Simulation summary

r2SCAN+rVV10 gives tetragonal diplatinum silicide a volume of 15.3 Å³ per atom. In experiments on Pt2Si (I4/mmm), the volume is 15.49 Å³/atom (diffraction).
r2SCAN+D3 predicts that Co2Al5 (P63/mmc) has a volume of 13.3 Å³ per atom. Measurements on it find a volume of 13.67 Å³/atom (diffraction).
r2SCAN-L predicts that Rh2S3 (Pbcn) has a volume of 16.0 Å³ per atom. Experimentally, Rh2S3 (Pbcn) has a volume of 15.54 Å³/atom (diffraction).
LAK gives beta-Na2S2 (P63/mmc) a volume of 21.6 Å³ per atom. In the lab, Na2S2 (R-3m) shows a volume of 26.23 Å³/atom (diffraction).
HSE gives gahnite (zinc aluminate) a volume of 9.4 Å³ per atom. Measurements on ZnAl2O4 (Fd-3m) find a volume of 9.46 Å³/atom (diffraction).
PBE+D3 gives ilmenite sodium bismuthate a volume of 14.5 Å³ per atom. Measurements on it find a volume of 14.30 Å³/atom (diffraction).
GGA-PBEsol predicts that strontium peroxide (SrO2) (I4/mmm, no. 139) has a volume of 13.6 Å³ per atom. When it is measured, the volume is 13.76 Å³/atom (diffraction).
HSE predicts that forsterite (magnesium orthosilicate) (Pnma, no. 62) has a volume of 10.3 Å³ per atom. In experiments on Mg2SiO4 (Pnma), the volume is 10.37 Å³/atom (295 K, diffraction).
SCAN predicts that barium zinc oxysulfide (BaZnOS) (Cmcm, no. 63) has a volume of 19.4 Å³ per atom. As measured, BaZnOS (Cmcm) has a volume of 19.47 Å³/atom (240 K, diffraction).
HSE gives orthorhombic sodium fluoroborate a volume of 12.3 Å³ per atom. In experiments on it, the volume is 12.11 Å³/atom (diffraction).
AM05 gives K2EuGeSe5 (P21/c) a volume of 28.8 Å³ per atom. In experiments on it, the volume is 29.22 Å³/atom (167 K, diffraction).
RPBE gives cubic perovskite cesium calcium chloride (Pm-3m, no. 221) a volume of 35.1 Å³ per atom.
vdW-DF2 gives sodium iridate (Na2IrO3) (C2/m, no. 12) a volume of 12.1 Å³ per atom.
r2SCAN+rVV10 gives CsCdInTe3 (C2/c, no. 15) a volume of 40.1 Å³ per atom. When it is measured, the volume is 39.58 Å³/atom (293 K, diffraction).
PBE0 gives CdI2-type vanadium(II) chloride a volume of 25.3 Å³ per atom.
vdW-DF2 gives tetragonal CsPb2Br5 (I4/mcm) a volume of 37.6 Å³ per atom.
SCAN predicts that alpha-selenium dioxide has a volume of 14.9 Å³ per atom. Experimentally, it has a volume of 14.65 Å³/atom (173 K, diffraction).
B3LYP predicts that A15 V3Ir (Pm-3n) has a volume of 13.7 Å³ per atom. Experimentally, it has a volume of 13.70 Å³/atom (diffraction).
revPBE predicts that inyoite (CaB3O3(OH)5·4H2O) (remark: it relaxed far from the starting structure) has a volume of 9.5 Å³ per atom.
r²SCAN gives SrCd2Sb2 (P-3m1, no. 164) a volume of 30.8 Å³ per atom. As measured, it has a volume of 30.04 Å³/atom (diffraction).
r2SCAN+D3 predicts that Sc5Pb3 (P63/mcm) has a volume of 23.8 Å³ per atom. In the lab, it shows a volume of 23.90 Å³/atom (diffraction).
rev-vdW-DF2 gives chromium(II) chloride (CrCl2) (Pnnm, no. 58) a volume of 22.0 Å³ per atom. As measured, CrCl2 (Pnnm) has a volume of 22.88 Å³/atom (diffraction).
optB88-vdW predicts that C15 ZrMo2 has a volume of 18.3 Å³ per atom. When it is measured, the volume is 18.15 Å³/atom (diffraction).
revPBE predicts that full-Heusler Ni2ZrSn has a volume of 16.0 Å³ per atom. When it is measured, the volume is 15.45 Å³/atom (diffraction).